* WCo (11-20) surface (P-6m2), 8.1 Å slab: RPBE electron work function 4.03 eV
* WP (P-6m2), (11-20) surface, 6.4 Å film: GGA-PBEsol near-Fermi-level density of states (DOS, window half-width ≈ 0.2 eV) 0.579 states/eV per atom
* NbWS<sub>4</sub> (Cm): PBE+D3(BJ) average volume per atom 17.8 Å^3/atom
* thortveitite-type magnesium diarsenate (110) surface (C2/m), 10.3 Å slab: HSE06 hybrid DFT (remark: doubtful: the cells may differ in a second way, such as a distortion that only some of them made, so their differences needn't come from the stated change) theoretical band gap 4.97 eV
* CoNiSi<sub>4</sub> (R-3m), Co<sub>Ni</sub>[0] defect, cell size N<sub>atoms</sub> = 24: DFT-LDA mean outward NN displacement Δr around the defect -0.027 Å, maximum host-atom displacement 0.028 Å
* Mg<sub>6</sub>CdIn (P4/mmm): GGA-PBE average volume per atom 22.5 Å^3/atom
* Zr<sub>4</sub>CN<sub>3</sub> (R-3m), Hf<sub>Zr</sub> defect (next to 3 C and 3 N), 1-in-16 replacement: r2SCAN+rVV10 (remark: doubtful: it includes the strain energy of another functional's geometry) substitution energy E<sub>sub</sub> -0.12 eV
* zircon-type yttrium orthoarsenate (110) surface, 5.0 Å slab: HSE06@PBE theoretical band gap 5.50 eV
* ordered Hf<sub>0.5</sub>Zr<sub>0.5</sub>Si (Pmc2<sub>1</sub>), W<sub>Hf</sub> defect, 25% W-doped: r2SCAN meta-GGA near-Fermi-level density of states (DOS, window half-width ≈ 0.4 eV) 0.362 states/eV per atom
* LaRu3B2 (P6/mmm): PET-MAD-S 1.6 (machine-learned potential) c<sub>44</sub> 82.49 GPa, ν (Hill average) 0.300, polycrystalline longitudinal sound velocity 5.639 km s⁻¹, speed of sound (shear waves, polycrystal) 3.014 km s⁻¹, Debye temperature from elastic wave velocities 419.4 K
* NaCl-type tin monoarsenide, As<sub>Sn</sub>[0] defect, cell size N<sub>atoms</sub> = 32: PBE+D3(BJ) near-Fermi-level density of states (DOS, window half-width ≈ 0.4 eV) 0.361 states/eV per atom
* SiWO4 (Cmmm), (100) surface, 12.7 Å film: DFT-LDA near-Fermi-level density of states (DOS, window half-width ≈ 0.2 eV) 0.131 states/eV per atom
* CaPbZr<sub>2</sub>O<sub>6</sub> (Pmm2): r2SCAN meta-GGA theoretical band gap 3.76 eV
* carbon (C) (Fd-3m): r2SCAN meta-GGA theoretical direct gap E<sub>g</sub>,dir 5.865 eV [experiment: smallest direct gap 7.3 eV (ultraviolet reflectance with Kramers-Kronig analysis)]
* ordered Mg<sub>0.6</sub>Zn<sub>0.4</sub>O (C2/m): MACE-MPA-0 (machine-learned potential) average volume per atom 9.9 Å^3/atom
* AlScO3 (R32): PW91 conduction-band effective mass 1.85 m₀
* ThRh<sub>2</sub> (10-10) surface (P6<sub>3</sub>/mmc), 8.1 Å slab: r2SCAN meta-GGA surface energy γ 1.63 J/m²
* aluminium antimonide (AlSb), (110) slab, 17.6 Å slab: LAK CBM depth below vacuum 3.92 eV [experiment: electron affinity 3.65 eV (single crystal, (110) face, photoelectric threshold minus gap)]
* TiWSi<sub>4</sub> (F222): GGA-PBEsol near-Fermi-level density of states (DOS, window half-width ≈ 0.4 eV) 0.350 states/eV per atom
* Nb<sub>2</sub>W<sub>3</sub> (110) surface (C2/m), 12.8 Å slab: AM05 electron work function 3.85 eV
* Na<sub>2</sub>BiSbO<sub>4</sub> (C2): HSE06@PBE theoretical direct gap E<sub>g</sub>,dir 2.034 eV
* Cd<sub>2</sub>AsCl (11-20) surface (P3m1), 9.0 Å slab: GGA-PBE E<sub>vac</sub> − E<sub>VBM</sub> 5.15 eV
* magnesia (MgO), (110) slab, 7.5 Å slab: GGA-PBEsol CBM depth below vacuum 2.89 eV [experiment: MgO (Fm-3m): electron affinity 1 eV]
* ordered ZnSe<sub>0.5</sub>Te<sub>0.5</sub> (P3m1): r2SCAN meta-GGA a-axis lattice constant 4.162 Å, unit-cell parameter c 6.835 Å, ρ 5.463 g/cm^3, mean NN distance 2.505 Å, closest atom–atom distance 2.453 Å
* TaNbAsP (Imm2), (010) surface, 8.5 Å film: GGA-PBE near-Fermi-level density of states (DOS, window half-width ≈ 0.2 eV) 0.737 states/eV per atom
* Al3GaO6 (Cm), Ge substituting for Ga, 1 in 4: GGA-PBE substitution energy E<sub>sub</sub> 2.62 eV
* ordered Hf<sub>0.25</sub>Zr<sub>0.75</sub>O<sub>2</sub> (Amm2), V<sub>O</sub>[0] defect (site 1 of 6), 24-atom supercell, elemental reference states: GGA-PBEsol formation enthalpy 6.26 eV
* CdAs (010) surface (Pbca), 11.7 Å slab: PET-OMat-S (machine-learned potential) surface energy γ 0.43 J/m²
* α-cristobalite silicon dioxide (100) surface (P4<sub>3</sub>2<sub>1</sub>2), 7.6 Å slab: MACE-MPA-0 (machine-learned potential) surface energy γ 0.52 J/m² [experiment: SiO2 (phase not stated): mean surface energy 0.307 J/m² (silica)]
* rutile-type ruthenium oxide, C<sub>i</sub>[0] defect, 24-atom supercell, O-rich conditions: SevenNet-l3i5 (machine-learned potential) formation enthalpy 2.21 eV
* BiSbSe<sub>3</sub>, Zr<sub>Bi</sub> defect in a sheet, 1-in-7 replacement: GGA-PBEsol theoretical max. energy gap near E<sub>F</sub> 0.648 eV, theoretical highest occupied to lowest unoccupied eigenvalue gap 0.000 eV
* Pb<sub>3</sub>SeTe<sub>2</sub> (001) surface (Immm), 20.1 Å slab: GGA-PBEsol surface energy γ 0.41 J/m²